RbCaF3 (space group Pm-3m)
functional: PBE0
rigidity modulus μ of the isotropic aggregate: 28.2 GPa
polycrystalline Young's modulus E: 71.4 GPa
aggregate Poisson's ratio: 0.266
elastic constant C11: 109 GPa
elastic constant C12: 21.7 GPa
elastic constant C13: 21.7 GPa
experimental value: shear modulus 27.28 GPa (cubic perovskite, 298 K, Hill average of measured single-crystal elastic constants, ultrasonic pulse), Poisson's ratio 0.27 (cubic perovskite, 298 K, Hill average of measured single-crystal elastic constants, ultrasonic pulse)

Co2SiO4 (space group Pnma)
functional: MS2
unit-cell parameter a: 10.248 Å
unit-cell parameter b: 5.983 Å
c: 4.785 Å
experimental value: a = 10.328, b = 6.019, c = 4.782 Å (diffraction, on the paper's own axes)

Ba₂TbNbO₆ (space group I4/m, no. 87)
functional: PBE0
static dielectric constant: 45
experimental value: Ba(Tb0.5Nb0.5)O3 (alloy, perovskite): static permittivity 39 (ceramic, at microwave frequencies)

CaGeO₃ perovskite (space group Pnma, no. 62)
functional: DFT-PBE
calculated smallest valence-to-conduction band separation at the same k-point: 2.15 eV

orthorhombic Ag₂SO₄
functional: revTPSS
E_f: -0.8 eV atom⁻¹
experimental value: formation enthalpy -170.5 kcal/mol (298 K)

CuF (space group F4̄3m, no. 216)
functional: vdW-DF2
magnetic moment: 0.0 μB per atom

Ba2In2Se5 (space group Pbca), on the r2SCAN+rVV10 structure
functional: PBE0
calculated smallest valence-to-conduction band separation at the same k-point: 3.02 eV

RuIn₃ (space group P4₂/mnm, no. 136)
functional: revPBE
unit-cell parameter a: 7.132 Å
c: 7.417 Å
experimental value: a = 7.003, c = 7.247 Å (diffraction)

SrFe₂As₂ (space group I4/mmm, no. 139)
functional: optB88-vdW
atomic volume: 19 Å3/atom
experimental value: volume 19.04 Å³/atom (diffraction)

SmPd₂Al₃ (space group P6/mmm, no. 191)
functional: r2SCAN+D3
unit-cell parameter a: 5.376 Å
c: 4.196 Å
experimental value: a = 5.413, c = 4.2 Å (diffraction)

wakefieldite-(Nd) (NdVO₄)
functional: HSEsol
highest phonon frequency as q → 0 including the nonanalytic term: 994 1/cm

CoTiO3 (space group R-3)
functional: BEEF-vdW
local spin moment on Co: 2.47 Bohr magnetons
experimental value: ordered moment 3.08 μB (ilmenite, for Co, 1.5 K, neutron powder diffraction)

B2 ScRu
functional: MS2
atomic volume: 16 Å3/atom
experimental value: volume 16.43 Å³/atom (diffraction)

tetragonal BaC2 (space group I4/mmm)
functional: PET-MAD (a learned potential that was trained on r2SCAN), at its own relaxed structure and not DFT's
atomic volume: 23 Å3/atom

scheelite-type BaWO4 (space group I41/a)
functional: BEEF-vdW
calculated smallest valence-to-conduction band separation at the same k-point: 4.78 eV

beta-K2SO4-type Tl₂SeO₄
functional: DFT-PBE
remark: it relaxed far from the starting structure
unit-cell parameter a: 8.367 Å
unit-cell parameter b: 6.487 Å
c: 11.071 Å
experimental value: a = 7.939, b = 6.084, c = 10.965 Å (diffraction, on the paper's own axes)

CuV₂S₄ (space group Fd3̄m, no. 227)
functional: optB88-vdW
remark: in its own antiferromagnetic order
magnetic moment: 0.0 μB per atom

TlGaTe₂ (space group I4/mcm, no. 140)
functional: r2SCAN+rVV10
unit-cell parameter a: 8.465 Å
c: 6.837 Å
experimental value: a = 8.43, c = 6.858 Å (TlSe type, 298 K, X-ray powder diffraction)

rock-salt KBr (space group Fm3̄m, no. 225)
functional: AM05
rigidity modulus μ of the isotropic aggregate: 7.40 GPa
polycrystalline Young's modulus E: 18.6 GPa
aggregate Poisson's ratio: 0.258
elastic constant C11: 28.8 GPa
elastic constant C12: 4.8 GPa
elastic constant C13: 4.8 GPa
experimental value: shear modulus 7.86 GPa (rock salt, 300 K, Hill average of single-crystal constants, ultrasonic pulse), Young's modulus 27 GPa, Poisson's ratio 0.283 (NaCl structure, polycrystal, 298 K, Voigt-Reuss-Hill average of single-crystal constants, from single-crystal elastic constants), C11 34.2 GPa (293 K), C12 5.8 GPa (adiabatic)

rutile FeF₂ (space group P4₂/mnm, no. 136)
functional: r2SCAN+D4
rigidity modulus μ of the isotropic aggregate: 34.9 GPa
polycrystalline Young's modulus E: 94.9 GPa
aggregate Poisson's ratio: 0.361
elastic constant C11: 128 GPa
elastic constant C12: 102 GPa
elastic constant C13: 97.2 GPa
experimental value: C11 126.5 GPa (1.5 K), C12 98.72 GPa (1.5 K), C13 93.04 GPa (1.5 K)

Mn5Si3-type Ti₅Si₃
functional: optB88-vdW
local spin moment on Ti: 0.00 Bohr magnetons

orthorhombic NaBF₄
functional: HSE06+D3
atomic volume: 12 Å3/atom
experimental value: volume 12.11 Å³/atom (diffraction)

chalcopyrite CuInSe₂
functional: DFT-PBEsol
rigidity modulus μ of the isotropic aggregate: 22.7 GPa
polycrystalline Young's modulus E: 60.9 GPa
aggregate Poisson's ratio: 0.339
elastic constant C11: 80.8 GPa
elastic constant C12: 54.1 GPa
elastic constant C13: 54.2 GPa
experimental value: shear modulus 21.81 GPa (polycrystal, 295 K, from pulse-echo speeds of sound), Young's modulus 68.8 GPa (chalcopyrite, ultrasound), Poisson's ratio 0.35 (polycrystal, 295 K, from pulse-echo speeds of sound)

hydrophilite (CaCl₂)
functional: rVV10
E_f: -2.6 eV atom⁻¹
experimental value: formation enthalpy -795.8 kJ/mol (hydrophilite, 298.15 K)

dolerophanite (Cu₂O(SO₄))
functional: DFT (r2SCAN)
E_f: -1.1 eV atom⁻¹
experimental value: formation enthalpy -223.8 kcal/mol (single crystal, 298 K)

Mo₂BC (space group Cmcm, no. 63)
functional: PBE+D3
unit-cell parameter a: 3.080 Å
unit-cell parameter b: 17.344 Å
c: 3.045 Å

α-WB (space group I41/amd)
functional: r2SCAN0
E_f: -0.4 eV atom⁻¹
experimental value: formation enthalpy -63 kJ/mol (α, tetragonal Bg α-MoB-type, 298 K)

A15 Nb₃Ir
functional: vdW-DF2
E_f: -0.4 eV atom⁻¹

YbIn₃ (space group Pm3̄m, no. 221)
functional: HSEsol
E_f: -0.4 eV atom⁻¹

CoS₂ (space group Pa3̄, no. 205)
functional: rVV10
elastic constant C33: 193 GPa
elastic constant C44: 67.1 GPa
elastic constant C66: 67.1 GPa

B2 TiCo (space group Pm-3m)
functional: DFT-PBEsol
E_f: -0.4 eV atom⁻¹
experimental value: formation enthalpy -82.6 kJ/mol (298 K, direct synthesis calorimetry)

rock-salt LiI
functional: BEEF-vdW
rigidity modulus μ of the isotropic aggregate: 12.6 GPa
polycrystalline Young's modulus E: 31.4 GPa
aggregate Poisson's ratio: 0.242
elastic constant C11: 32.9 GPa
elastic constant C12: 14.0 GPa
elastic constant C13: 14.0 GPa
experimental value: shear modulus 10.89 GPa (rock salt, single crystal, 295 K, Hill average of single-crystal constants, ultrasonic pulse), Young's modulus 27.45 GPa (NaCl structure, polycrystal, 298 K, Voigt-Reuss-Hill average of single-crystal constants, from single-crystal elastic constants), Poisson's ratio 0.264 (single crystal, 300 K), C11 28.5 GPa (single crystal, 298 K), C12 14.3 GPa (an adiabatic constant, at room temperature)